Cd5S3Te2 (I-4m2), -0.75% uniaxial strain along [001] by rev-vdW-DF2 -> theoretical direct band gap 0.324 eV
BaPb3Se4 (Cmmm) by WC -> theoretical direct band gap 0.778 eV
ordered Mg0.5Zn0.5O (P-4m2, tetragonal), at 20 GPa by DFT (LDA) -> theoretical direct band gap 2.295 eV [observed: Mg0.5Zn0.5O (alloy, P63mc): band gap 4.5 eV (film)]
ordered Mg0.2Zn0.8S (R3m, rhombohedral), cell parameters taken from MgCd4S5 by DFT (r2SCAN) -> theoretical direct band gap 1.903 eV
AlSb (P42/mnm, tetragonal) by hybrid DFT (HSE06) -> theoretical direct band gap 1.581 eV [observed: AlSb (F-43m): smallest direct gap 2.27 eV (300 K)]
SnBr2 (C2/m, monoclinic), at 4 GPa by GLLB-SC -> theoretical direct band gap 2.661 eV [observed: SnBr2 (Pnma) at ambient pressure: band gap 3.4 eV (powder, 300 K, diffuse reflectance)]
tetragonal NbKO3, +2% [001] uniaxial strain by DFT-PBEsol -> theoretical direct band gap 2.482 eV
ZnAgSH (R-3m, rhombohedral) by hybrid DFT (HSE06) -> theoretical direct band gap 3.067 eV, harmonic mean of the directional hole effective masses 0.528 m_0
CdZnSeTe (R3m), +1.6% biaxial strain in the (10-10) plane by SCAN+rVV10 -> theoretical direct band gap 0.882 eV
InPO4 (Cmmm), +5.4% shear strain between [010] and [100] by M06 -> theoretical direct band gap 3.682 eV
V2YLaO8 (I-4m2, tetragonal), at 9 GPa by DFT (r2SCAN) -> theoretical direct band gap 3.465 eV
Ag2O3 (Fdd2), -2% biaxial strain in the (100) plane by hybrid DFT (HSE06) -> theoretical direct band gap 2.184 eV, energy relative to the unstrained structure 5.919 meV/atom, mean in-plane normal stress in the tension-positive convention -3.813 GPa